Simulation summary

* MnPd (space group P4/mmm, #123): HSE06 volume 16 Å³/atom [experiment: volume = 14.84 Å³/atom (diffraction)]
* TaZnGe2 (space group P4/mmm, #123): rev-vdW-DF2 density of states within about 0.2 eV of the Fermi level 0.453 states/eV per atom, mean Fermi velocity 7.468 10⁵ m/s
* Nb3Au2 (space group I4/mmm, #139): r²SCAN formation energy -0.2 eV/atom
* Hf3ZrGe4Sb4 (space group I4mm, #107), P = 4 GPa: r2SCAN+SOC density of states within about 0.4 eV of the Fermi level 0.316 states/eV per atom
* Fe2O5 (space group C2/m, #12), with the lattice vectors of Ru2O5: r²SCAN theoretical band gap 0.0 eV
* Ce2Mn2SiGe (space group P4mm, #99): HSE06 density of states within about 0.4 eV of the Fermi level 0.729 states/eV per atom, energy of mixing from CeMnSi and CeMnGe in the P4/nmm structure 3.036 meV/atom
* Pb2Sn2HgS5 (space group Cm, #8), -0.75% isotropic strain within the (010) plane: MACE-MPA-0 (machine-learned potential) energy relative to the unstrained cell 0.715 meV/atom, mean in-plane stress, positive in tension -0.585 GPa
* Sr3CaO4 (space group Pm-3m, #221), uniaxially strained by -1% along [001]: RS-DDH theoretical smallest direct gap 5.568 eV